BaSeSO6 (R3) by r2SCAN+D3(BJ) → lowest optical phonon at the zone centre (negative if imaginary) 54.87 cm⁻¹
Zn2Cd3SSe4 (Imm2), (001)-plane biaxial strain: +1.5% by PET-OMAD-S+D3(BJ) (machine-learned potential) → lowest optical phonon at the zone centre (negative if imaginary) 36.26 cm⁻¹
AlGaN2 (R3m), (0001)-plane biaxial strain: -1.6% by PBEsol → lowest optical phonon at the zone centre (negative if imaginary) 111.1 cm⁻¹, mean electronic relative permittivity 5.149, long-wavelength refractive index (mean over directions) 2.269, birefringence (extraordinary less ordinary index) 0.018; vs observed: Al0.5Ga0.5N (alloy, P63mc): electronic permittivity = 4.4 (film, in the basal plane, infrared ellipsometry)
Mo6ZnSi (Pm-3) by PBEsol → lowest optical phonon at the zone centre (negative if imaginary) 156.9 cm⁻¹, electron-phonon coupling constant λ 0.380, electrons' mean free path at 300 K 6.254 nm
Rb2TlPO4 (Imm2) by r2SCAN → lowest optical phonon at the zone centre (negative if imaginary) 24.63 cm⁻¹, mean electronic relative permittivity 3.018, long-wavelength refractive index (mean over directions) 1.737
SrPdF6 (Fm-3m) by PET-MAD-S 1.6 (machine-learned potential) → lowest optical phonon at the zone centre (negative if imaginary) -95.55 cm⁻¹
HfAuCuZn (F-43m) by HSEsol → lowest optical phonon at the zone centre (negative if imaginary) 109.5 cm⁻¹
GdAgO (P4/nmm) by HISS → lowest optical phonon at the zone centre (negative if imaginary) 40.99 cm⁻¹
La2MnO4 (I4/mmm) by r2SCAN (remark: not the ground state) → lowest optical phonon at the zone centre (negative if imaginary) 122.8 cm⁻¹
Y3GaO6 (Cmc2_1), pressure: 4 GPa by PBEsol → lowest optical phonon at the zone centre (negative if imaginary) 92.73 cm⁻¹
ZnP2 (zinc diphosphide) (Pna2_1) by r2SCAN → lowest optical phonon at the zone centre (negative if imaginary) 87.99 cm⁻¹
CsCl-type PdAl, [110], [001] shear strain component = +1.12% by HSEsol → lowest optical phonon at the zone centre (negative if imaginary) 231.0 cm⁻¹
LaOBr (lanthanum oxide bromide) (P4/nmm) by PBEsol → lowest optical phonon at the zone centre (negative if imaginary) 92.44 cm⁻¹, mean electronic relative permittivity 4.903, long-wavelength refractive index (mean over directions) 2.214, birefringence (extraordinary less ordinary index) -0.053; vs observed: LaOBr (tetragonal, P4/nmm): refractive index = 2 (Tb- or Tm-doped phosphor)
BiN2F5 (Immm), [010], [100] shear strain component = +1.2% by LDA (remark: doubtful: it relaxed to a cell whose proportions differ from the given one's by over 8%) → lowest optical phonon at the zone centre (negative if imaginary) -71.33 cm⁻¹
YTeF (P-6m2) by PBEsol → lowest optical phonon at the zone centre (negative if imaginary) 139.6 cm⁻¹, lattice thermal conductivity along the c axis at 300 K 6.257 W/(m K)
TaNbV4 (F-43m) by PBEsol → lowest optical phonon at the zone centre (negative if imaginary) 162.5 cm⁻¹, electron-phonon coupling constant λ 0.991, electrons' mean free path at 300 K 1.769 nm
Mo2RhCo (Pmmm), +3.6% uniaxial strain parallel to [001] by PBEsol → lowest optical phonon at the zone centre (negative if imaginary) 136.9 cm⁻¹
GaAl5P5As (Cm), (001)-plane biaxial strain: -1% by r2SCAN → lowest optical phonon at the zone centre (negative if imaginary) 88.10 cm⁻¹, mean electronic relative permittivity 7.793, long-wavelength refractive index (mean over directions) 2.792
ScIrGa2 (Cmcm), +1.5% uniaxial strain parallel to [010] by PET-OMat-S (machine-learned potential) → lowest optical phonon at the zone centre (negative if imaginary) 66.26 cm⁻¹
In5Ga2P5As2 (R3m), +1.5% biaxial strain in the (0001) plane by HSE06 → lowest optical phonon at the zone centre (negative if imaginary) 32.10 cm⁻¹
TiSe (P63/mmc), -0.5% uniaxial strain along [0001] by PET-OMAD-S (machine-learned potential) → lowest optical phonon at the zone centre (negative if imaginary) 177.9 cm⁻¹
Ni3In2Sn (P6/mmm) by r2SCAN → lowest optical phonon at the zone centre (negative if imaginary) 87.83 cm⁻¹
RhBr3 (C2/m) by HSE06+D3 → lowest optical phonon at the zone centre (negative if imaginary) 77.69 cm⁻¹
BeCdGe2As4 (I-4) by PBEsol → lowest optical phonon at the zone centre (negative if imaginary) 63.44 cm⁻¹
Rb2YH5 (I4mm) by HSE06 → lowest optical phonon at the zone centre (negative if imaginary) -126.3 cm⁻¹
CdSn2As2 (R-3m) by LDA → lowest optical phonon at the zone centre (negative if imaginary) 63.77 cm⁻¹
MoNiAl (P-6m2) by EAM (force field) → lowest optical phonon at the zone centre (negative if imaginary) 30.34 cm⁻¹
VCoGe (P6_3/mmc) by PBEsol → lowest optical phonon at the zone centre (negative if imaginary) 94.84 cm⁻¹
NaZnSb (sodium zinc antimonide) (F-43m) by PBEsol → lowest optical phonon at the zone centre (negative if imaginary) 122.0 cm⁻¹
VP4 (vanadium tetraphosphide) (C2/c), (100)-plane biaxial strain: -1.6% by r2SCAN → lowest optical phonon at the zone centre (negative if imaginary) 164.4 cm⁻¹
Li3BiSe4 (Cmmm) by PBEsol → lowest optical phonon at the zone centre (negative if imaginary) 49.65 cm⁻¹
MgCdSe2 (R3m) by PBEsol → lowest optical phonon at the zone centre (negative if imaginary) 29.52 cm⁻¹